Calculated properties

Q: What does rev-vdW-DF2 give for Li4Mg (C2/m) ((001) plane strained biaxially by +1.5%)?
A: The density of states within about 0.2 eV of the Fermi level is 0.484 states/eV per atom, the energy relative to the unstrained cell is 0.974 meV/atom and the mean in-plane stress, positive in tension is 0.536 GPa.

Task: estimate the TPSS result for Hf4PtMg (C2/m).
Answer: density of states within about 0.2 eV of the Fermi level 0.653 states/eV per atom

Q: What does LDA give for ScNbMnCo (P4mm) (on the lattice of ScVMnCo) (remark: doubtful)?
A: The density of states within about 0.2 eV of the Fermi level is 0.412 states/eV per atom.

Task: estimate the PBEsol result for VNbO4 (I-4m2) (+0.5% biaxial strain in the (001) plane).
Answer: density of states within about 0.2 eV of the Fermi level 0.606 states/eV per atom, spin polarisation near the Fermi level 90.31 %, largest spin moment on one atom 1.641 μB, energy relative to the unstrained cell 0.731 meV/atom and mean in-plane stress, positive in tension 1.264 GPa

Task: estimate the optB86b-vdW result for CoPtAl2 (P4/mmm) ((001) plane strained biaxially by +1%).
Answer: density of states within about 0.2 eV of the Fermi level 0.368 states/eV per atom, mean Fermi velocity 6.113 10⁵ m/s, spin polarisation near the Fermi level 19.49 % and largest spin moment on one atom 0.745 μB

Q: What does PBE+D3(BJ) give for AlVTe4 (P-6m2) (on the lattice of GaVTe4)?
A: The density of states within about 0.2 eV of the Fermi level is 0.671 states/eV per atom, the spin polarisation near the Fermi level is -31.64 % and the largest spin moment on one atom is 0.929 μB.

Task: estimate the PBE+D3(BJ) result for Ag5CuSn2 (Pmm2) (-3% [100] uniaxial strain).
Answer: density of states within about 0.2 eV of the Fermi level 0.276 states/eV per atom

Task: estimate the LDA result for CoNiSi (F-43m).
Answer: density of states within about 0.2 eV of the Fermi level 1.497 states/eV per atom, mean Fermi velocity 2.037 10⁵ m/s, spin polarisation near the Fermi level -57.19 % and largest spin moment on one atom 0.812 μB

Experiment gives Co (Im-3m) an ordered moment of 1.7 μB (film, for Co).
Task: estimate the WC result for Co (Im-3m).
Answer: density of states within about 0.2 eV of the Fermi level 1.413 states/eV per atom, mean Fermi velocity 3.297 10⁵ m/s, spin polarisation near the Fermi level -79.94 % and largest spin moment on one atom 1.732 μB

Q: What does PBEsol give for CdCrTe2 (R3m)?
A: The density of states within about 0.2 eV of the Fermi level is 0.491 states/eV per atom, the mean Fermi velocity is 3.597 10⁵ m/s, the spin polarisation near the Fermi level is 100 % and the largest spin moment on one atom is 3.385 μB.

Task: estimate the PBEsol result for TaNbC2 (P-6m2).
Answer: density of states within about 0.2 eV of the Fermi level 0.436 states/eV per atom and mean Fermi velocity 6.087 10⁵ m/s

Q: What does PBE give for Mo3Ru5 (Pmm2) ((001) plane strained biaxially by -1.5%)?
A: The density of states within about 0.2 eV of the Fermi level is 1.039 states/eV per atom, the energy relative to the unstrained cell is 11.14 meV/atom and the mean in-plane stress, positive in tension is -8.098 GPa.